According to DFT-PBE, L10 PtZn has a net spin moment of 0.00 μ_B/atom. According to DFT-r2SCAN, BaNi12B6 [R-3m] has a net spin moment of 0.00 μ_B/atom. At the r2SCAN+rVV10 level, monoclinic Fr4Sb2S5 [P2/c, No. 13] shows a net spin moment of 0.00 μ_B/atom. According to r2SCAN+rVV10, rhombohedral RbTmS2 [R-3m, No. 166] (remark: 4f moments left out) has a net spin moment of 0.00 μ_B/atom. At the DFT-PBE level, Pb2YSbO6 [C2/c] shows a net spin moment of 0.00 μ_B/atom. At the DFT-r2SCAN level, perovskite CuSeO3 [Pnma] shows a net spin moment of 0.20 μ_B/atom. In the lab, it shows a saturation moment per atom of 0.14 μB (powder, magnetometry). At the r2SCAN+rVV10 level, hexagonal BaMn(CO3)2 [P6_3/m, No. 176] shows a net spin moment of 0.00 μ_B/atom. At the DFT-HSE06 level, tetragonal BaLaFeO4 [I4mm, No. 107] shows a net spin moment of 0.00 μ_B/atom. According to DFT-r2SCAN, cubic IrCuBe2 [Fm-3m, No. 225] has a net spin moment of 0.00 μ_B/atom. At the r2SCAN+U level, monoclinic RbCr2O4 [P2_1/m, No. 11] (remark: the magnetic order is undecided) shows a net spin moment of 0.71 μ_B/atom. At the r2SCAN+rVV10 level, tetragonal Ti2Be [P4/nmm, No. 129] shows a net spin moment of 0.00 μ_B/atom. At the r2SCAN+rVV10 level, Sc2O(OH)2Br2·H2O [P-1] shows a net spin moment of 0.00 μ_B/atom. At the r2SCAN+rVV10 level, trigonal IrTeBr [P3m1, No. 156] shows a net spin moment of 0.00 μ_B/atom. According to DFT-r2SCAN, tetragonal Ba4Nb2WMoO12 [I4_1/amd, No. 141] has a net spin moment of 0.00 μ_B/atom. According to r2SCAN+U, orthorhombic Ni3HF5 [Pmn2_1, No. 31] has a net spin moment of 0.00 μ_B/atom. At the DFT-r2SCAN level, Gd3Sn [Pm-3m] shows a net spin moment of 5.97 μ_B/atom. According to r2SCAN+rVV10, cubic La3MgC [Pm-3m, No. 221] has a net spin moment of 0.00 μ_B/atom. According to DFT-r2SCAN, cubic Mn8Co3Ni2Pd3 [Pm-3m, No. 221] has a net spin moment of 2.33 μ_B/atom. According to DFT-r2SCAN, orthorhombic K2MnO2 [Ibam, No. 72] has a net spin moment of 0.00 μ_B/atom. At the DFT-r2SCAN level, monoclinic Fe6Ge5 [C2/m, No. 12] shows a net spin moment of 1.15 μ_B/atom. According to DFT-r2SCAN, tetragonal BaSrTc2O6 [P4/mmm, No. 123] has a net spin moment of 0.00 μ_B/atom. At the r2SCAN+U level, monoclinic WTcCl7 [C2/m, No. 12] shows a net spin moment of 0.00 μ_B/atom. At the DFT-r2SCAN level, CsMn4AsS3 [Amm2] shows a net spin moment of 0.00 μ_B/atom. At the r2SCAN+rVV10 level, rhombohedral TiWC2 [R-3m, No. 166] shows a net spin moment of 0.00 μ_B/atom. At the DFT-r2SCAN level, LaCu2Si2 [I4/mmm] shows a net spin moment of 0.00 μ_B/atom. According to DFT-r2SCAN, monoclinic BaAg3(PO4)2 [C2/m, No. 12] has a net spin moment of 0.00 μ_B/atom. At the DFT-PBE level, hexagonal Y7As3 [P6_3mc, No. 186] shows a net spin moment of 0.05 μ_B/atom. At the DFT-PBE level, orthorhombic CoBrCl [Pmm2, No. 25] shows a net spin moment of 0.00 μ_B/atom. At the DFT-r2SCAN level, tetragonal AgSnTe2 [I4_1/amd, No. 141] shows a net spin moment of 0.00 μ_B/atom. At the DFT-r2SCAN level, Ru2FeGa [Fm-3m] shows a net spin moment of 0.00 μ_B/atom. According to DFT-r2SCAN, monoclinic Ag2Nb4O11 [C2/m, No. 12] has a net spin moment of 0.00 μ_B/atom. According to r2SCAN+rVV10, rhombohedral Na2Hf(OH)6 [R-3, No. 148] has a net spin moment of 0.00 μ_B/atom.